r2SCAN-L run on NiAgIn4 (space group P4/mmm) finished: atomic volume = 22 Å3/atom
MS1 run on HfWGaC (space group P-3m1, no. 164) finished: density of states N(E) averaged over approximately E_F ± 0.2 eV = 0.340 states/eV per atom
DFT (PBEsol) run on antiperovskite Mg3NBi (remark: doubtful) finished: average high-frequency dielectric constant = 19.29, n_avg (long-wavelength limit, mean over directions) = 4.392
PET-OMat-S (machine-learned potential) run on SrAs2O6 (space group P-31m) finished: direction-averaged lattice contribution to the thermal conductivity at room temperature = 10.74 W m⁻¹ K⁻¹, phonon thermal conductivity perpendicular to the c-axis at room temperature = 13.10 W m⁻¹ K⁻¹, lattice thermal conductivity κ_L along c at room temperature = 6.017 W m⁻¹ K⁻¹, directionally averaged lattice thermal conductivity at room temperature without isotope scattering = 10.77 W m⁻¹ K⁻¹
DFT (LDA) run on Li3MoO3F3 (space group R3, no. 146), at 3 GPa finished: computed minimum direct energy gap = 4.213 eV
r2SCAN+D3(BJ)-ATM run on Sc2ZnGeN4 (space group I-4, no. 82), +2.4% (110) biaxial strain finished: average high-frequency dielectric constant = 6.125, n_avg (long-wavelength limit, mean over directions) = 2.475
DFT (LDA) run on Ba3Se2Te (space group P-3m1) finished: atomic volume = 36 Å3/atom
DFT (PBEsol) run on NbMo2C2 (space group R-3m, no. 166) finished: atomic volume = 12 Å3/atom
MACE-MPA-0 (machine-learned potential) run on Sn3Ge8Pb (space group P3m1), -0.75% biaxial strain in the (11-20) plane finished: atomic volume = 27 Å3/atom
DFT (r2SCAN) run on W5Ru3 (space group Pm, no. 6) finished: mean radius of the first coordination shell around the ruthenium site = 2.846 Å
PET-MAD-S 1.6+D3(BJ) (machine-learned potential) run on SrIn2S2Se2 (space group Cccm, no. 66) finished: bulk modulus = 37 GPa
DFT (PBEsol) run on YCuSe2 (space group R-3m) finished: formation energy = -1.1 eV atom⁻¹
hybrid DFT (HSE06) run on lanthanum monoxide (space group I-43m, no. 217) finished: density of states N(E) averaged over approximately E_F ± 0.2 eV = 0.509 states/eV per atom
DFT (r2SCAN) run on BaInAl2Ge (space group Imm2, no. 44) finished: ρ_calc = 5.034 g/cm³, avg. NN distance r_NN = 2.858 Å, length of lattice vector a = 4.801 Å, length of lattice vector b = 4.837 Å, lattice constant c = 10.76 Å, mean radius of the first coordination shell around the aluminum site = 2.755 Å
r2SCAN+D3(BJ) run on GaAlO3 (space group R3m, no. 160), at 1.5 GPa (remark: without LO-TO splitting) finished: highest-frequency Γ mode without LO–TO splitting = 794 cm⁻¹
r2SCAN+rVV10 run on Mn2PtNi9 (space group P-3m1, no. 164) finished: total magnetic moment per atom = 1.2 μB per atom
AM05 run on Ge2N2S (space group I4/mmm, no. 139) finished: density of states N(E) averaged over approximately E_F ± 0.2 eV = 0.401 states/eV per atom
DFT (r2SCAN) run on cubic antiperovskite Ca3GeO (space group Pm-3m, no. 221), +1.5% strain along the [001] axis, no transverse cell relaxation finished: computed minimum direct energy gap = 0.180 eV [expt.: Ca3GeO (Imma): optical gap 0.8 eV (from a Tauc plot for a direct gap, at room temperature, by diffuse reflectance, on a pressed powder)]
hybrid DFT (HSE06) run on AgBiO2 (space group P21/m, no. 11) (remark: doubtful: it includes the strain energy of another functional's geometry) finished: formation energy = -0.8 eV atom⁻¹
DFT (r2SCAN) run on PtCu2Al (space group Pmm2) finished: length of lattice vector a = 2.783 Å, length of lattice vector b = 3.501 Å, lattice constant c = 5.357 Å, ρ_calc = 11.11 g/cm³, avg. NN distance r_NN = 2.540 Å
hybrid DFT (HSE06) run on ScZr2N3 (space group Immm, no. 71) finished: computed E_g = 0.0 eV
DFT (PBEsol) run on IrRhHgGa (space group F-43m, no. 216) finished: formation energy = 0.0 eV atom⁻¹
MACE-MPA-0 (machine-learned potential) run on TiTa4 (space group R-3m) finished: min. optical phonon freq. at Γ (imag. as negative) = 74.44 cm⁻¹
MACE-MPA-0 (machine-learned potential) run on Rh3PtGa2 (space group P2/m, no. 10), +3% (001) biaxial strain finished: strain energy E_s = 22.88 meV per atom, average in-plane stress (σ_xx + σ_yy)/2 (tensile > 0) = 7.856 GPa